Simulation summary

Compound  Symmetry  Case  experiment  Functional  Remark  Result
TiBr$_{2}$  C2/m, #12  atomically thin sheet, 3 layers  -  r2SCAN+D3(BJ)  -  mean distance to the nearest neighbour 2.589 Å; height between the outermost atoms 17.19 Å; mean spacing of the layers 6.706 Å
NaCl-type SnSe  -  -  volume = 27.27 Å³/atom (diffraction)  MACE-MPA-0 (machine-learned potential)  -  volume 28 Å³ per atom
Ca$_{3}$MoO$_{6}$  R-3, #148  vanadium incorporated on the Mo sublattice (site 2 of 2), 1 in 4  -  HSE06  -  calculated widest gap near the Fermi level 2.806 eV; calculated gap between filled and empty levels 0.920 eV; net spin moment of the cell 1 μB; largest spin moment on one atom 0.177 μB
In$_{5}$NAs$_{4}$  Imm2, #44  -  -  LDA  -  density of states within about 0.4 eV of the Fermi level 0.062 states/eV per atom
TaNb$_{2}$VN$_{4}$  P-6m2, #187  neutral antisite Ta on the vanadium sublattice ($\mathrm{Ta_{V}}$), 32-atom cell  -  PBEsol  -  density of states within about 0.4 eV of the Fermi level 0.162 states/eV per atom
Na$_{3}$PS$_{4}$  Pmn2$_{1}$, #31  -  -  r2SCAN  doubtful: two programs disagree under PBEsol  refractive index at 193 nm 2.069
gurimite (Ba$_{3}$V$_{2}$O$_{8}$)  -  Pt incorporated on the vanadium sublattice ($\mathrm{Pt_{V}}$), 1 in 4  undoped Ba3V2O8 (R-3m): band gap = 3.8 eV (powder, diffuse reflectance)  HSE06  -  calculated widest gap near the Fermi level 2.131 eV; calculated gap between filled and empty levels 2.131 eV; net spin moment of the cell 1 μB; largest spin moment on one atom 0.348 μB
NbMoRuC  P-6m2, #187  Zr incorporated on the Nb sublattice ($\mathrm{Zr_{Nb}}$), 1 in 8  -  HSE06  -  density of states within about 0.4 eV of the Fermi level 0.467 states/eV per atom
Cu3SbS4  Pmn21  Pb substituting for Cu (site 1 of 2), 1 in 12  -  SevenNet-l3i5 (machine-learned potential)  -  substitution energy 0.3 eV
SrMgCu$_{10}$  Pmmm, #47  neutral Cu monovacancy ($\mathrm{V_{Cu}}$) (site 3 of 5), 24-atom cell  -  HSE06  -  density of states within about 0.4 eV of the Fermi level 0.266 states/eV per atom
GdNi2  Fd-3m  Y substituting for Gd, 1 in 8  -  HSE06  -  substitution energy -0.1 eV
AgSbS$_{2}$  P-1, #2  Mn incorporated on the Ag sublattice ($\mathrm{Mn_{Ag}}$) (2-fold site), 1 in 8  -  TM  doubtful: it includes the strain energy of another functional's geometry  substitution energy 0.2 eV
Pt3In  I4/mmm  (100) surface, 4.1 Å film  -  r2SCAN  -  surface energy 1.6 J/m²
MgZn$_{2}$S$_{3}$  P6$_{3}$mc, #186  Cl incorporated on the S sublattice ($\mathrm{Cl_{S}}$) (next to 3 Mg and 1 Zn), 16.7% Cl  -  TASK  doubtful: the cells may be in different spin or electronic states, so their differences needn't come from the stated change  calculated widest gap near the Fermi level 1.112 eV
Sc$_{2}$S (10-10) surface  P6$_{3}$/mmc, #194  11.9 Å film  -  HSEsol  -  calculated band gap 0.0 eV
Pb4SnSe5  C2/m  (100) surface, 12.4 Å film  -  r2SCAN  -  electron affinity 3.7 eV